B4C (Cm) | vdW-DF2 | bulk elastic modulus 226 GPa [lab value: B4C (R-3m): bulk modulus 255 GPa]
tetragonal MnNi (No. 123) | vdW-DF2 | cell volume per atom 12.6 Å^3/atom [lab value: volume 11.89 Å³/atom (diffraction)]
YRh2 (Fd-3m) | r2SCAN+D4 | E_form -0.76 eV/atom [lab value: formation enthalpy -196.2 kJ/mol, or -0.6778 eV/atom (powder, direct synthesis calorimetry at 1473 K)]
tetragonal pentavanadium trisilicide (V₅Si₃) (No. 140) | r2SCAN+D4 | a-axis length 9.328 angstrom | unit-cell parameter c 4.683 angstrom [lab value: a = 9.429, c = 4.756 Å (diffraction)]
B2 TiCo (No. 221) | revPBE | bulk elastic modulus 157 GPa [lab value: bulk modulus 154 GPa]
α-magnesium dihydride (No. 136), geometry optimized with r2SCAN | r2SCANh | theoretical energy band gap 5.02 eV
rhombohedral dithallium oxide (Tl₂O) (No. 166) | PBE0 | E_form -0.51 eV/atom [lab value: formation enthalpy -0.6174 eV/atom (298 K)]
BeAl6O10 (P21/c) | r²SCAN | E_form -3.29 eV/atom [lab value: BeAl6O10 (phase not stated): formation enthalpy -5624 kJ/mol (298 K)]
Sr(OH)2 (Pnma) | rVV10 | E_form -1.96 eV/atom [lab value: formation enthalpy -959.4 kJ/mol (298 K)]
rock-salt strontium monoxide (No. 225) | B3LYP | static relative permittivity 17.9 [lab value: static permittivity 13.3 (cubic)]
gallium(III) antimonide (GaSb) | optB88-vdW | single-crystal elastic constant C33 71.4 GPa | single-crystal elastic constant C44 36.1 GPa | single-crystal elastic constant C66 36.1 GPa [lab value: C44 43.2 GPa (ZnS type, single crystal, adiabatic)]
MnWO4 (P2/c) | vdW-DF2, under hydrostatic pressure | bulk elastic modulus 112 GPa [lab value: bulk modulus 131 GPa (single crystal, high-pressure single-crystal diffraction of Macavei and Schulz)]